With GGA-PBEsol, we obtain for monoclinic Ge3 S2 Sn1 Te2 (Cm) a lattice constant a of 6.997 Å, a b-axis lattice constant of 4.031 Å, a lattice parameter c of 13.63 Å, a calculated density of 5.757 g/cm3, an average nearest-neighbor distance of 2.734 Å and a mean Te–neighbor distance (3 nearest neighbors) of 2.817 Å. Calculations on monoclinic Li1 Na3 O4 Pt1 (Cm) with GGA-PBEsol yield a ΔHf of -1.2 eV atom⁻¹. Calculations on the rhombohedral Au2 Bi1 In2 Sn1(11-20) surface (R3m) (slab thickness = 9.3 Å) with r2SCAN+SOC (remark: doubtful: it includes the strain energy of another functional's geometry) yield a specific surface energy of 0.6 J m-2. Calculations on the (0001) surface of Fe6ZrGe4 (R-3m) (6.6 Å film) with SOGGA (remark: not the ground state; doubtful: it includes the strain energy of another functional's geometry) yield a specific surface energy of 2.0 J m-2. With PBEsol+D3(BJ), we obtain for the cubic Ca1 Ge1 Sr1(110) surface (F-43m) (slab thickness = 5.2 Å) (remark: doubtful: it includes the strain energy of another functional's geometry) a specific surface energy of 0.9 J m-2. Measurements on DyPd2In (Fm-3m) find a volume of 18.97 Å³/atom (diffraction). Calculations on Heusler DyPd2In with MACE-MPA-0 (machine-learned potential) yield a cell volume per atom of 20 Å^3/atom. With r²SCAN, we obtain for the (100) surface of TaMo2B2 (P4/mbm) (12.1 Å film) an average DOS within approximately ±0.2 eV of the Fermi level of 0.451 states/eV per atom. With r²SCAN, we obtain for a S atom occupying a N lattice site (site 2 of 6) in trigonal Al1 In2 N3 (P3m1) (sublattice concentration 1/18) (remark: doubtful) an energy of substitution of 0.7 eV. With r²SCAN, we obtain for the (001) surface of Cr3Co (Cmcm) (6.0 Å film) (remark: doubtful) a theoretical band-gap energy of 0.0 eV. Calculations on a neutral native Se interstitial in monoclinic ordered HfS1.5Se0.5 (Pm) (supercell of 24 atoms) with HSE06+D3(BJ) yield a theoretical largest eigenvalue gap in the neighborhood of the Fermi level of 1.483 eV and a theoretical highest occupied to lowest unoccupied eigenvalue gap of 1.483 eV. Calculations on a Zn atom occupying a Na lattice site (site 2 of 2) in rhombohedral Bi1 Br6 K1 Na2 (R3) (sublattice concentration 1/6) with GGA-PBEsol yield an energy of substitution of 3.2 eV. With GGA-PBEsol, we obtain for Ca2AuCu4As3 (P-4m2) a cell volume per atom of 17 Å^3/atom. With HSE, we obtain for the trigonal ordered AlP0.75As0.25(11-20) surface (P3m1) (slab thickness = 7.8 Å) an ionization potential (IP) of 6.2 eV. With r2SCAN+D3(BJ)-ATM, we obtain for the tetragonal Mg2 Pd1 Sn2(001) surface (I41/amd) (slab thickness = 14.7 Å) an electron work function of 4.0 eV. Calculations on a Cu atom occupying a Ni lattice site in tetragonal Ni1 Rh2 Ti1 (P4/mmm) (sublattice concentration 1/8) with BEEF-vdW yield an average DOS within approximately ±0.4 eV of the Fermi level of 0.966 states/eV per atom. In experiments on NaO3Cl (P213), the volume is 14.12 Å³/atom (diffraction). Calculations on cubic NaO3Cl with r2SCAN+D3(BJ) yield a cell volume per atom of 14 Å^3/atom. Calculations on rhombohedral Gd1 K1 S2 (R-3m) with PBEsol+SOC yield a maximum local spin moment of 6.735 μ_B and a magnitude of the largest atomic orbital magnetic moment of 0.031 μ_B. With PET-OMat-S (machine-learned potential), we obtain for tetragonal Au1 Ga5 Te8 (P-42m) a single-crystal elastic constant C44 of 18.83 GPa and a polycrystalline Poisson's ratio ν (Hill average) of 0.263. With HSE, we obtain for the perovskite ScVO3(001) surface (slab thickness = 10.0 Å) a maximum local spin moment of 1.615 μ_B. With GGA-PBEsol, we obtain for Ir substituting for Pt in YbPt3 (Pm-3m) (1 in 24) (remark: doubtful: the reference from which the result counts may be unsound) an energy of substitution of 0.7 eV. With r²SCAN, we obtain for tetragonal Hg1 O2 Rb2 (I4/mmm) a ΔHf of -1.2 eV atom⁻¹. With HSE, we obtain for the orthorhombic ordered Si0.5Ge0.5(110) surface (Fmmm) (slab thickness 12.7 Å, H-passivated) a slab thickness between the outermost non-H nuclei of 12.06 Å and a smallest separation between two non-hydrogen atoms of 2.338 Å. With TPSS, we obtain for tetragonal Al2 Ge1 Se1 (I-42d) a theoretical largest eigenvalue gap in the neighborhood of the Fermi level of 1.263 eV and a theoretical highest occupied to lowest unoccupied eigenvalue gap of 1.263 eV. With GGA-PBEsol, we obtain for a free-standing 2D crystal of O5 P1 V1 an ionization potential (IP) of 7.7 eV.